First-principles data

ordered Sn0.25Ge0.75Se0.5Te0.5 (Pm)
functional: HSE06@PBE
calculated band gap: 0.56 eV

InAl2N3 (Cmc21), uniaxial [001] strain of +1.5%, laterally clamped
functional: GGA-PBEsol
calculated band gap: 1.41 eV

Sc2H3P3O9 (P63/m), biaxially strained by +1.2% in the (0001) plane
functional: HSE03
calculated band gap: 6.33 eV

LiHgC12 (P6/mmm)
functional: GGA-PBE
calculated band gap: 0.00 eV

ordered HfS1.5Se0.5 (P3m1), biaxially strained by -3% in the (0001) plane
functional: GGA-PBE
remark: doubtful: so small a gap may close between the k-points
calculated band gap: 0.08 eV

ordered K0.5Na1.5Ga3 (I4mm), pressure: 1.5 GPa
functional: r²SCAN
remark: doubtful: the gap is so narrow that the bands may be crossed or inverted
calculated band gap: 0.04 eV

ordered NiSi0.25Ge0.75 (Pm), under uniaxial strain of -1% in the [001] direction
functional: GGA-PBEsol
calculated band gap: 0.00 eV

TaNbP2 (Pc), -1.5% biaxial strain in the (001) plane
functional: r²SCAN
calculated band gap: 0.00 eV

cubic CsPbBr3 (Pm-3m)
functional: HSE
calculated band gap: 2.27 eV

BaPtP (P213), at the lattice parameters of BaPtAs
functional: GGA-PBEsol
calculated band gap: 0.00 eV
experimental value: unstrained BaPtP (P213): band gap 0 eV (a metal, no gap)

GeSb2S4, nanosheet
functional: LDA
remark: doubtful: the gap is so narrow that the bands may be crossed or inverted
calculated band gap: 0.07 eV

HfMoO5 (C2/m)
functional: GGA-PBEsol
calculated band gap: 1.93 eV

Ga2AlP3 (Cm)
functional: HSE06@PBE
calculated band gap: 2.26 eV

ordered Ga0.5Al0.5P0.5Sb0.5 (P3m1)
functional: HSE
calculated band gap: 0.00 eV

BaFe2PbO6 (P4/mmm), biaxially strained by -1.6% in the (001) plane
functional: RPBE
calculated band gap: 0.00 eV

Be4TeO7 (F-43m), pressure: 6 GPa
functional: SCAN
calculated band gap: 2.30 eV

KEuHfMoO6 (F-43m)
functional: GGA-PBEsol
calculated band gap: 0.00 eV

CdPtCl6 (R-3m)
functional: rSCAN
calculated band gap: 1.92 eV

Mg2AsTe2 (P63/mmc), at 3 GPa
functional: TPSS
calculated band gap: 0.00 eV

wurtzite-derived magnesium germanium nitride
functional: WC
calculated band gap: 2.79 eV
experimental value: MgGeN2 (Pna21): band gap 4.28 eV (film, optical transmittance)

Sr3HfTiO7 (I4mm)
functional: HSE
calculated band gap: 3.34 eV

LuTl3 (Pm-3m)
functional: rSCAN
calculated band gap: 0.00 eV

AgAsS2 (R-3m)
functional: GGA-PBEsol
calculated band gap: 0.18 eV
experimental value: AgAsS2 (phase not stated): band gap 1.95 eV

ordered HgSiS1.5Te1.5 (C2/m)
functional: LDA
calculated band gap: 0.00 eV